Simulation summary

NaAg2 in Fd-3m; vdW-DF-cx; cell volume per atom: 20 Å^3/atom [measured: volume = 20.72 Å³/atom (diffraction)]
Mn6Os7Ga16 in Fm-3m; PBE; cell volume per atom: 15 Å^3/atom
Ga6InAlN8 in P-42m, biaxial ε_∥ = +0.5%, (001) plane; GFN1-xTB (tight binding); cell volume per atom: 13 Å^3/atom
Ni2Al in P-3m1, [11-20] axis strained uniaxially by +1.5%; SevenNet-0 (machine-learned potential); cell volume per atom: 12 Å^3/atom
Sc3Co2Ge3 in Cmcm, biaxial ε_∥ = +2%, (001) plane; r2SCAN; cell volume per atom: 17 Å^3/atom [measured: unstrained Sc3Co2Ge3 (Cmcm): volume = 16.76 Å³/atom (diffraction)]
H2CdGeO4 in Pm, biaxial ε_∥ = -0.5%, (001) plane; MACE-MPA-0 (machine-learned potential); cell volume per atom: 9 Å^3/atom
Ag2In3 in P-3m1; PBE; cell volume per atom: 24 Å^3/atom
SrAl2ZrO6 in P4/mmm, under an applied pressure of 2 GPa; PBE; cell volume per atom: 10 Å^3/atom
Fe3CoPt3Ni5 in Pmm2, -1.5% biaxial strain in the (001) plane; SevenNet-l3i5 (machine-learned potential); cell volume per atom: 12 Å^3/atom
Ta in Im-3m; EAM (force field); cell volume per atom: 18 Å^3/atom [measured: volume = 18.06 Å³/atom (diffraction)]
beta-Si3N4, initially P63/m; SevenNet-l3i5 (machine-learned potential); cell volume per atom: 11 Å^3/atom [measured: volume = 10.39 Å³/atom (150 K, diffraction)]
zinc-blende InSb in F-43m, +3% biaxial strain in the (001) plane; r2SCAN; cell volume per atom: 36 Å^3/atom [measured: unstrained InSb (F-43m): volume = 33.85 Å³/atom (diffraction)]